- GaRbSbH (space group P3m1): PBEsol formation energy -0.33 eV/atom
- AlCdB4 (space group P6/mmm): r²SCAN (remark: doubtful) average volume per atom 9.8 Å³/atom
- LaPtSn (space group P-6m2), -3.6% biaxial strain in the (11-20) plane: PBEsol average volume per atom 23.2 Å³/atom; vs expt.: unstrained LaPtSn (Pnma): volume = 23.63 Å³/atom (diffraction)
- W3Nb2Al (space group P2/m): HSE06 average volume per atom 16.3 Å³/atom
- B5PAsSb3 (space group R3m): PBEsol average volume per atom 15.7 Å³/atom
- hexagonal Mn3Ge, -2.25% uniaxial strain along [0001]: HISS (remark: doubtful; without LO-TO splitting) highest Γ-point phonon frequency 240 cm^-1
- TiSiC2 (space group P63mc): LDA formation energy -0.10 eV/atom
- ZrSi2-type HfGe2, -2% uniaxial strain along [001]: HSE03+SOC calculated bandgap 0.00 eV; vs expt.: unstrained HfGe2 (Cmcm): band gap = 0 eV (a metal, no gap)
- AlB4N5 (space group I-4), +4.5% biaxial strain in the (001) plane, other dimensions held: DSH calculated Eg (direct) 6.985 eV
- SrTaP2O8 (space group C2/m), on the lattice of SrVP2O8: TASK mean density of states in a window of roughly ±0.4 eV centred on EF 0.226 states/eV per atom
- BiAg3Se4 (space group C2/m): r²SCAN mean density of states in a window of roughly ±0.2 eV centred on EF 0.381 states/eV per atom
- cubic antiperovskite AuCa3N, +2.4% uniaxial strain along [001]: HSE06 (remark: without LO-TO splitting) highest Γ-point phonon frequency 338 cm^-1